Formula & Symmetry & Case & Method & Remark & Volume per atom [A^3/atom] & measured \\
\hline
wurtzite MgTe & P63mc & - & WC & - & 33.3 & volume 32.42 Å³/atom (diffraction) \\
Ag3GeF7 & R3m, no. 160 & - & GGA-PBEsol & - & 12.9 & - \\
Cd3Ti9CN2 & P-3m1, no. 164 & - & r²SCAN & - & 14.7 & - \\
TiPtGe2 & Pmc21 & - & PET-OMat-S (machine-learned potential) & doubtful: it relaxed to a cell whose proportions differ from the given one's by over 8% & 17.1 & - \\
Cr6V7 & R-3m, no. 166 & - & GGA-PBEsol & - & 12.5 & - \\
Pd2TiMg & Cmmm, no. 65 & - & PET-MAD-S 1.6 (machine-learned potential) & - & 16.0 & - \\
NiMnCo2Fe6 & I4mm, no. 107 & I4mm order with 57% unlike pairs & PET-OMat-S (machine-learned potential) & - & 11.4 & - \\
CuAg7 & I4/mmm, no. 139 & - & GGA-PBEsol & - & 16.0 & - \\
Sr2CuO2I & R-3m & -0.8% biaxial strain in the (0001) plane & HSE & - & 23.8 & - \\
Ba2NbMoO6 & Fm-3m & at 5 GPa & GGA-PBEsol & not the ground state & 12.9 & - \\
Au8Fe3 & C2/m, no. 12 & no spin & r²SCAN & - & 15.8 & - \\
Lu2InGaC2O2 & P3m1 & - & GGA-PBEsol & - & 13.9 & - \\
GaInP2 & P3m1, no. 156 & -1.5% biaxial strain in the (0001) plane & GGA-PBEsol & - & 22.2 & - \\
Ga4NP3 & P3m1, no. 156 & +1% uniaxial strain along [1-100] & GFN1-xTB (tight binding) & - & 20.4 & - \\
CdCu7 & Fm-3m, no. 225 & at 5 GPa & PET-MAD-S 1.6 (machine-learned potential) & - & 12.1 & - \\
double perovskite BiLuBa2O6 & - & - & MACE-MPA-0 (machine-learned potential) & - & 16.0 & - \\
ZnTa3N & Cmcm, no. 63 & at 2 GPa & GGA-PBEsol & - & 13.9 & - \\
B1 AlN & - & -1.5% uniaxial strain along [001] & rVV10 & - & 8.5 & unstrained AlN (P63mc): volume 10.43 Å³/atom (diffraction) \\
Y2CoNi4Si3 & P-4m2 & - & PET-OMat-S (machine-learned potential) & - & 14.8 & - \\
ZnZrMg & P4/nmm, no. 129 & - & r²SCAN & - & 19.5 & - \\
Ni3Co6NbTi2 & R3m, no. 160 & -1% biaxial strain in the (11-20) plane & GGA-PBEsol & - & 11.2 & - \\
Ni2Pt3CoSi3 & Imm2, no. 44 & +1% uniaxial strain along [001] & r²SCAN & - & 13.4 & - \\
NiCuBaF6 & C2, no. 5 & - & GGA-PBEsol & - & 15.2 & - \\
BiPd9Fe2 & I4/mmm, no. 139 & I4/mmm order with 67% unlike pairs & GGA-PBEsol & not the ground state & 15.0 & - \\